First-principles data

PBE+D3(BJ) gives a (010) thin film of Ga (approximately 12 Å thick, with As on the outermost Ga sites) a computed band-gap energy of 0.0 eV.
HSE06@PBE gives Zn$_{2}$SSe in P3m1, trigonal a computed band-gap energy of 2.4 eV.
HSE06 gives ScGaO$_{3}$ in R3c, rhombohedral a computed band-gap energy of 5.7 eV.
GGA-PBEsol gives CaMoO$_{4}$ in I4$_{1}$/a, tetragonal a computed band-gap energy of 3.3 eV. When it is measured, the band gap is 4.5 eV (tetragonal scheelite, single crystal, optical absorption).
LDA gives the (11-20) surface of Na2PtC2 in P-3m1 (9.1 Å film) (remark: doubtful: the gap is so narrow that the bands may be crossed or inverted) a computed band-gap energy of 0.1 eV.
LDA predicts that Co$_{2}$NiSi$_{6}$(100) in Immm, orthorhombic (3.8-Å-thick slab) has a computed band-gap energy of 0.0 eV.
r²SCAN+rVV10 gives an isolated sheet of PbSnO$_{2}$ in Pmma, orthorhombic (1 monolayer) a computed band-gap energy of 3.0 eV.
PBE+D3(BJ) predicts that In$_{4}$Ga$_{2}$Al$_{3}$Sb$_{3}$As$_{6}$ in Cm, monoclinic has a computed band-gap energy of 0.0 eV.
HSE06+D3(BJ) gives tetragonal SrTiO$_{3}$ in I4/mcm, tetragonal a computed band-gap energy of 3.5 eV. Measurements on it find a band gap of 3.25 eV (perovskite, single crystal, 8 K, time-gated photoluminescence).
GGA-PBE gives the (11-20) surface of Cd3SSeTe in P3m1 (6.6 Å film) a computed band-gap energy of 1.5 eV.
GGA-PBE predicts that Cd$_{5}$SeTe$_{4}$(010) in R3m, rhombohedral (9.3-Å-thick slab) has a computed band-gap energy of 1.3 eV. In the lab, bulk Cd5SeTe4 (alloy, F-43m) shows a band gap of 1.43 eV (photoluminescence).
LDA gives zinc-blende TiC(110) (8.3-Å-thick slab) (remark: doubtful: the gap is so narrow that the bands may be crossed or inverted) a computed band-gap energy of 0.0 eV.
optB88-vdW predicts that CdHgTe$_{2}$ in P3m1, trigonal (remark: doubtful: the gap is so narrow that the bands may be crossed or inverted) has a computed band-gap energy of 0.1 eV.
HSE06@PBE gives an isolated sheet of SbPO$_{4}$ in P2$_{1}$/m, monoclinic (2 ML) a computed band-gap energy of 5.5 eV.
PBE0@PBE predicts that an isolated sheet of 1T-HfSe$_{2}$ in P$\bar{3}$m1, trigonal (2 ML) has a computed band-gap energy of 1.9 eV. Experiment gives bulk HfSe2 (P-3m1) a band gap of 1.1 eV.
WC gives Ba2SnTiO6 in Fm-3m a computed band-gap energy of 2.6 eV.
PBE+D2 gives B20 RuSi a computed band-gap energy of 0.2 eV. Experimentally, RuSi (P213) has a band gap of 0.31 eV (activated resistivity).
r²SCAN+D3(BJ) gives an isolated sheet of AgNO$_{2}$ in Imm2, orthorhombic (3 ML) a computed band-gap energy of 1.0 eV.
HSE06 gives an isolated sheet of PdPt$_{2}$SeS$_{5}$ a computed band-gap energy of 2.1 eV.
LDA predicts that NbW$_{2}$CN$_{2}$(11$\bar{2}$0) in P$\bar{6}$m2, hexagonal (8.7-Å-thick slab) has a computed band-gap energy of 0.0 eV.
HSE06 gives ScGe$_{2}$SbS$_{5}$ in P3m1, trigonal a computed band-gap energy of 1.1 eV.
GGA-PBE gives HfTiH$_{2}$ in Pm, monoclinic a computed band-gap energy of 0.0 eV.
r²SCAN predicts that SiGeO$_{4}$ in I4$_{1}$md, tetragonal has a computed band-gap energy of 3.9 eV.
revPBE+D3(BJ) gives rhombohedral In$_{2}$O$_{3}$ a computed band-gap energy of 1.2 eV. Experimentally, it has an optical gap of 3.7 eV (corundum (α)).
HSEsol predicts that rock-salt MgO(001) (8.5-Å-thick slab) has a computed band-gap energy of 4.9 eV. Measurements on bulk MgO (rock salt, Fm-3m) find a band gap of 7.83 eV.
GGA-PBEsol predicts that a sheet of PbSnSeS has a computed band-gap energy of 1.1 eV.
revTPSS gives ScInAlGaO$_{6}$ in R3, rhombohedral a computed band-gap energy of 3.2 eV.
GGA-PBEsol predicts that AlIn$_{3}$Ga$_{2}$As$_{6}$ in P1, triclinic has a computed band-gap energy of 0.2 eV.
PBE+D3(BJ) predicts that an isolated sheet of 2H-SnS$_{2}$ in P$\bar{3}$m1, trigonal (4 ML) has a computed band-gap energy of 1.4 eV. Experimentally, SnS2 (P-3m1) has a band gap of 2.27 eV (monolayer).
GGA-PBEsol predicts that Bi8O8Te3Se in C2/m has a computed band-gap energy of 0.0 eV.
GGA-PBE predicts that face-centered cubic Cd(001) (9.0-Å-thick slab) has a computed band-gap energy of 0.0 eV. In the lab, bulk Cd (P63/mmc) shows a band gap of 0 eV (a metal, no gap).
PBEsol+D3(BJ) gives the (11-20) surface of InBPAs in P3m1 (5.6 Å film) a computed band-gap energy of 0.0 eV.